Simulation summary

niobium(III) nitride (NbN) in I41md | SevenNet-l3i5 (machine-learned potential) | bulk modulus K 266 GPa [experimental value: NbN (hexagonal epsilon-NbN, P63/mmc): bulk modulus 360 GPa (powder, synchrotron XRD in diamond-anvil cell)]